Calculated properties

crystal; space group; case; method; result; measured
TbNi2Si2; I4/mmm, No. 139; (103) facet; RPBE; "adsorption energy of C by RPBE 3.14 eV; adsorption energy of O by RPBE -1.73 eV; adsorption energy of C less that of O by RPBE 4.87 eV"; -
LuSi; Pnma, No. 62; -; r2SCAN; mean energy of a set of vacancies 2.17 eV; -
2H-MoTe2; P63/mmc; -; r²SCAN+rVV10; bulk modulus 40 GPa; bulk modulus 39.4 GPa (by x-ray diffraction under pressure, on a powder)
Ni15O14; C2/m, No. 12; -; r2SCAN; "largest atomic moment 1.57 μB; magnetisation 0.00 T; size of the spin polarisation at Fermi level 0.00 %; lead of parallel spins over the best other order -149 meV per magnetic atom"; -
LiCuI2; I-42d, No. 122; -; HSE06; calculated band gap 3.72 eV; -
SrMnTeO6; P312, No. 149; -; r2SCAN; net magnetic moment 0.00 μB per atom; -
LiSrYbAlSbSe2; R-3m, No. 166; -; r2SCAN; formation energy -1.48 eV per atom; -
Ag2TiSbSe4; Imma, No. 74; -; r²SCAN+rVV10; "density 6.63 g/cm³; energy above competing phases 107 meV/atom; cohesive energy 3.60 eV/atom; states at Fermi level 0.10 per eV per atom"; -
Li4GaAl3O8; R-3m, No. 166; -; QSGW; calculated band gap 10.30 eV; -
CoNi5Ge3; P6_3/mcm, No. 193; (10-12) facet; r2SCAN; work function 4.62 eV; -
CoPt3As8; R-3; -; r2SCAN; formation energy -0.47 eV per atom; -
RbW2O6; Pmma, No. 51; (301) facet; r2SCAN; surface energy 0.88 J/m²; -